DFT results

## Fe3 Ru1 Si4 (No. 146), +0.5% equibiaxial strain in (0001)
PBEsol results
unit cell dimension a: 6.369 angstrom
unit-cell edge length c: 7.762 angstrom
mass density: 6.960 g/cc
⟨dNN⟩: 2.286 angstrom
min. Si–1NN distance: 2.278 angstrom
maximum first-shell bond length around silicon: 2.874 angstrom

## PdFe5 (P-6m2)
revPBE results
N(E) within ~0.2 eV of EF: 1.211 states/eV per atom
spin polarization around the Fermi energy: -61.42 %
highest spin magnetic moment among all atomic sites: 2.694 μ_B

## Hf1 Mo1 Si4 Ti2 (No. 47)
optB86b-vdW results
N(E) within ~0.2 eV of EF: 0.599 states/eV per atom

## Al1 Ga1 S1 Se1 (No. 156), +2.4% equibiaxial strain in (0001)
GW (G0W0@PBE) results
calculated bandgap: 1.9 eV

## 3R-molybdenum diselenide (No. 160)
PBE+D3(BJ) results
cell volume per atom: 20 Å³ per atom

## high quartz (silica)
RPBE results
cell volume per atom: 14 Å³ per atom
lab value: volume 13.23 Å³/atom (diffraction)

## Au3 Ni3 Sn2 (No. 6), -0.5% equibiaxial strain in (001)
PBEsol results
unit cell dimension a: 5.466 angstrom
unit-cell parameter b: 4.208 angstrom
unit-cell edge length c: 5.544 angstrom
mass density: 13.55 g/cc
⟨dNN⟩: 2.603 angstrom
min. Sn–1NN distance: 2.539 angstrom

## MgZn3O4 (P3m1), -1% biaxial strain in the (0001) plane
PBEsol results
remark: doubtful
static dielectric constant κ: 9

## C5 Pb6 Si1 (No. 8)
r²SCAN results
ΔEf: 1.1 eV per atom

## Mo1 Se2 Ta1 Te2 (No. 156)
TPSS results
calculated bandgap: 0.0 eV

## Hg1 Mg3 S2 Se2 (No. 156), -1% equibiaxial strain in (11-20)
PBEsol results
energy relative to the unstrained structure: 1.129 meV per atom
mean in-plane stress σ∥ (positive = tensile): -0.686 GPa

## ScGaAs2O8 (P-4)
r²SCAN results
ΔEf: -2.0 eV per atom

## Al1 Ga1 Li2 O4 (No. 12), +1% equibiaxial strain in (001)
PBE results
maximum first-shell bond length around aluminum: 1.962 angstrom
out-of-plane strain ε⊥ for the (001) orientation: -0.646 %

## Ge1 Se1 Sn1 Te1 (No. 160)
rVV10 results
calculated minimum direct band gap: 0.495 eV

## Nb1 O1 S1 (No. 31)
SCAN results
calculated bandgap: 0.0 eV

## TaRuO4 (P21/c)
LDA results
net magnetization: 0.0 μB/atom

## zinc blende aluminum phosphide, uniaxial strain ε = -1.5% along [110]
PET-OMat-S (machine-learned potential) results
lowest zone-center optical phonon frequency (negative if imaginary): 428.2 1/cm

## tantalum pentoxide (No. 25), -3% equibiaxial strain in (001)
HSE06@PBE results
calculated minimum direct band gap: 4.584 eV
lab value: unstrained Ta2O5 (Amm2): band gap 4.0 eV (powder, diffuse reflectance)

## Ag2 Ba1 S4 Sn1 (No. 23), (001)-plane biaxial strain: +1%, cell clamped out of plane
LDA results
calculated bandgap: 0.3 eV
lab value: unstrained Ag2 Ba1 S4 Sn1 (orthorhombic, I222): band gap 1.77 eV (single crystal)

## Li2 Nb1 O6 Ta1 (No. 5), uniaxial strain ε = +2% along [001]
PBEsol results
cell volume per atom: 12 Å³ per atom

## In1 N5 Sc4 (No. 12), +0.8% equibiaxial strain in (001)
PBE results
unit cell dimension a: 10.75 angstrom
unit-cell parameter b: 3.256 angstrom
unit-cell edge length c: 7.880 angstrom
mass density: 5.059 g/cc
⟨dNN⟩: 2.235 angstrom
min. N–1NN distance: 2.208 angstrom

## Hf1 N4 Ti3 (No. 65), -1% equibiaxial strain in (001)
PBE results
N(E) within ~0.2 eV of EF: 0.409 states/eV per atom

## S2 Ta3 (No. 39), +3% equibiaxial strain in (100)
PBE results
unit cell dimension a: 7.424 angstrom
unit-cell parameter b: 17.91 angstrom
unit-cell edge length c: 5.817 angstrom
mass density: 10.42 g/cc
⟨dNN⟩: 2.508 angstrom
min. S–1NN distance: 2.439 angstrom
lab value: S2 Ta3 (Aem2): a = 7.478, b = 17.222, c = 5.605 Å (diffraction, on the paper's own axes)

## BaPbZr2O6 (Cm)
PBEsol results
remark: doubtful: it includes the strain energy of another functional's geometry
relative energy vs. the Amm2 polymorph: -0.09 meV per atom